Simulation summary

According to HSE06 hybrid DFT, Ge2Te3 (C2/m) has a calculated band-gap energy of 1.15 eV. At the HSE06 hybrid DFT level, SrBaO2 (#166) shows a calculated band-gap energy of 4.00 eV. At the HSE06 hybrid DFT level, Li2Sn2S3 (C2/m) shows a calculated band-gap energy of 1.58 eV. According to HSE06 hybrid DFT, olivine-type Mg2SiSe4 has a calculated band-gap energy of 3.07 eV. According to HSE06 hybrid DFT, CoBa2O4 (#62) has a calculated band-gap energy of 3.19 eV. According to HSE06 hybrid DFT, ZnCN2 (#122) has a calculated band-gap energy of 4.85 eV. In the lab, ZnCN2 (I-42d) shows a band gap of 4.32 eV (indirect gap). At the r²SCAN+U+rVV10 level, Cu2VO3(PO4) (Cc) shows a calculated band-gap energy of 2.11 eV. At the HSE06 hybrid DFT level, BiSc31O64 (#8) shows a calculated band-gap energy of 4.43 eV.